[r2SCAN] Lu₂Si₂O₇ (space group C2/m, #12), +3% biaxial (100) strain at constant perpendicular cell length: computed band gap = 5.12 eV [experiment: unstrained Lu2Si2O7 (C2/m): optical gap = 7.15 eV (10 K, exciton peak in synchrotron VUV luminescence excitation)]
[HSE06] AgPdSr (space group P6̄m2, #187): computed band gap = 0.00 eV
[HSE06] Cu₄TiLi (space group F4̄3m, #216), with the lattice vectors of LiZrCu₄: computed band gap = 0.00 eV
[HSE06] Zn₄HgSeTe₄ (space group Cm, #8), under biaxial strain of +0.75% in the (001) plane: computed band gap = 1.32 eV
[HSE06] Zr6Ti4AgAu (space group I4/mmm): computed band gap = 0.00 eV
[rVV10] TiPt2Se3Te3 (space group P3m1), on the lattice of HfPt2Se3Te3: computed band gap = 0.00 eV
[HISS+SOC] ZnPtSc (space group P6̄2m, #189): computed band gap = 0.00 eV
[r²SCAN+rVV10] Al₃P₂As (space group P3m1, #156), -0.75% [11̄00] uniaxial strain: computed band gap = 1.55 eV
[r2SCAN] Ag₂MgSrSi₂ (space group C2/m, #12): computed band gap = 0.00 eV
[HSE06] AgIr₂ (space group I4/mmm, #139): computed band gap = 0.00 eV
[r²SCAN+rVV10] Sn₂NiRuNb₂ (space group I4̄2d, #122): computed band gap = 0.35 eV
[HSE06] HgHf₂I₂Br₂ (space group C2/m, #12), with the lattice vectors of Ti₂HgI₂Br₂ (remark: doubtful: it relaxed to a cell whose proportions differ from the given one's by over 8%): computed band gap = 1.18 eV
[B1WC] Mg3HgTe4 (space group P-43m), at 4 GPa: computed band gap = 2.20 eV
[PBEsol] NiAs-type CuSn (space group P6₃/mmc, #194), +2% biaxial (0001) strain at constant perpendicular cell length: computed band gap = 0.00 eV
[r2SCAN] AlB2-type ZrB₂, under biaxial strain of +0.5% in the (101̄0) plane: computed band gap = 0.00 eV
[HSE06] WTiCdO₆ (space group P312, #149): computed band gap = 4.26 eV
[HSE06] InAgSb₂ (space group Pmm2, #25) (remark: doubtful: it relaxed to a cell whose proportions differ from the given one's by over 8%): computed band gap = 0.00 eV
[HSE06] Al₇CuBa₂ (space group P4̄m2, #115): computed band gap = 0.00 eV
[HSE06] Zn₂AgLa (space group R3̄m, #166): computed band gap = 0.00 eV
[HSE06] PtSr₂O₄ (space group Cmmm, #65): computed band gap = 2.59 eV
[DD-r²SCANH] PbCdSr₂S₄ (space group P2/m, #10): computed band gap = 2.77 eV
[r²SCAN0] Al₂Ga₂Sr₂TeS₇ (space group Cm, #8), -2.4% [100] uniaxial strain: computed band gap = 4.65 eV
[HISS] Mo₃Nb₂Zr (space group P4/mmm, #123), with the lattice vectors of TiNb₂Mo₃: computed band gap = 0.00 eV
[r²SCAN-L] Sr2Ir2GaGe (space group P4mm): computed band gap = 0.00 eV
[DD-RSH-CAM] Nb₂SnO₆ (space group C2/c, #15), -1.2% [100] uniaxial strain: computed band gap = 2.81 eV [experiment: unstrained Nb2SnO6 (C2/c): band gap = 2.3 eV]
[optB88-vdW] V2GaC (space group P63/mmc): computed band gap = 0.00 eV
[HSE06] D022 Al₃V, under biaxial strain of +0.5% in the (110) plane: computed band gap = 0.00 eV
[rSCAN] ZnMgO₂ (space group P6₃mc, #186): computed band gap = 2.25 eV [experiment: ZnMgO2 (alloy, P63mc): band gap = 4.5 eV (film)]
[HSE06] RhMnCaP₂ (space group I4̄m2, #119), +1% [100] uniaxial strain, lateral dimensions fixed: computed band gap = 0.00 eV
[PBE0] Ga₃AlIn₂Sb₆ (space group P1, #1): computed band gap = 1.31 eV
[r²SCAN+rVV10] HfTi2S3Se3 (space group P3m1): computed band gap = 0.15 eV
[PBEsol] AuPd₄ (space group Immm, #71), under biaxial strain of +0.5% in the (010) plane: computed band gap = 0.00 eV